DFT results

| Compound | Symmetry | System | expt. | Theory | Remark | Result |
|---|---|---|---|---|---|---|
| TiSSe | - | sheet, double layer, interlayer rotation 180°, Se–Se eclipsed across the interface | - | PBE+D3(BJ) | - | electronic density of states near the Fermi level (within about 0.2 eV) 0.255 states/eV per atom; interlayer binding energy Eb of the two sheets 0.478 J/m² |
| Mg2Zn2S3Se | Cm | 2/2 SL | - | GLLB-SC | - | average electron effective mass 0.24 m_0 |
| ScGe2SbS5 | - | sheet | - | DFT-PBEsol | doubtful | VBM depth below vacuum 6.39 eV |
| VTe2 | - | sheet | - | PBE+D3(BJ) | - | net magnetization 0.25 μB per atom |
| TaNb5C6 | P-62m | - | - | DFT (LDA) | doubtful: it includes the strain energy of another functional's geometry | enthalpy of formation -0.53 eV/atom |
| SrZnF4 | P4/mmm | - | - | PBEsol+D3(BJ) | doubtful: it includes the strain energy of another functional's geometry | enthalpy of formation -3.12 eV/atom |
| In3GaTeSeS2 | P3m1 | 1/1 SL | - | r²SCAN+D3(BJ) | - | average electron effective mass 0.16 m_0 |
| NbSe2 | - | sheet, two layers, parallel, Se over Se | - | SCAN | - | electronic density of states near the Fermi level (within about 0.2 eV) 0.857 states/eV per atom |
| HfGeO4 | Cmmm | - | - | PBE0@PBE | - | calculated band gap Eg 4.17 eV |
| ZrHfCN | P4/mmm | - | - | MACE-MPA-0 (machine-learned potential) | - | elastic stiffness c44 165.4 GPa; maximum zone-centre phonon frequency ω_max of the modelled cell 467.6 cm^-1; ν_VRH 0.227; longitudinal sound speed in the polycrystalline material 7.276 km/s; aggregate shear-wave velocity VS 4.323 km/s; Debye temperature derived from elastic moduli 618.4 K |
| HfGeZr2O8 | P1 | 2/2 SL | - | DFT-PBEsol | doubtful | hole effective mass mh* harmonically averaged over directions 2.442 m_0 |
| AlInGa4P6 | P3m1 | 2/2 SL | - | MACE-MPA-0 (machine-learned potential) | - | cell volume per atom 21.8 Å^3/atom |
| CrNiAs | Pmm2 | - | CrNiAs (P-62m): volume = 13.09 Å³/atom (diffraction) | DFT-PBEsol | - | cell volume per atom 12.9 Å^3/atom |
| WMoSe2S2 | P-6m2 | 4/4 SL | - | GFN1-xTB (tight binding) | doubtful | average electron effective mass 0.96 m_0 |
| MoTe2 | - | sheet | - | DFT-HSE06 | - | conduction band minimum below the vacuum level 3.57 eV |
| SnPbP2 | P2/c | 2/2 SL | - | DFT-PBE | - | enthalpy of formation 0.02 eV/atom |